{"formula": "1T-TiSe2", "sg": "P-3m1", "xc": "rev-vdW-DF2", "volume [Å³ per atom]": 21.5, "experimental value": "volume 21.80 Å³/atom (diffraction)"}
{"formula": "Cd₄BeSe₅", "sg": "I-4", "xc": "HSEsol", "volume [Å³ per atom]": 25.2}
{"formula": "Cu₂HgO₄", "sg": "P-1", "xc": "r2SCAN+rVV10", "volume [Å³ per atom]": 12.7}
{"formula": "ThAl₃", "sg": "P6₃/mmc", "xc": "DFT (r2SCAN)", "volume [Å³ per atom]": 21.2}
{"formula": "Cu9Co3B8O24", "sg": "P1", "xc": "r2SCAN+U", "volume [Å³ per atom]": 10.0}
{"formula": "Mn₄FeC₂", "sg": "C2", "xc": "DFT (r2SCAN)", "volume [Å³ per atom]": 10.2}
{"formula": "SrZnIn₂Sn", "sg": "I4mm", "xc": "r2SCAN+rVV10", "volume [Å³ per atom]": 26.1}
{"formula": "GdScO3", "sg": "Pnma", "xc": "DFT (r2SCAN)", "volume [Å³ per atom]": 12.5, "experimental value": "volume 12.47 Å³/atom (diffraction)"}
{"formula": "SrTh₃N₄", "sg": "P6₃/mmc", "case": "without spin polarization", "xc": "DFT (r2SCAN)", "volume [Å³ per atom]": 17.8}
{"formula": "La₂WN₃", "sg": "C2/m", "xc": "DFT (r2SCAN)", "volume [Å³ per atom]": 15.7}
{"formula": "ScRuGa₃", "sg": "Pm-3m", "xc": "DFT (r2SCAN)", "volume [Å³ per atom]": 16.0}
{"formula": "Rb₂Ta₁₅O₃₂", "sg": "R-3", "xc": "DFT (r2SCAN)", "volume [Å³ per atom]": 13.0}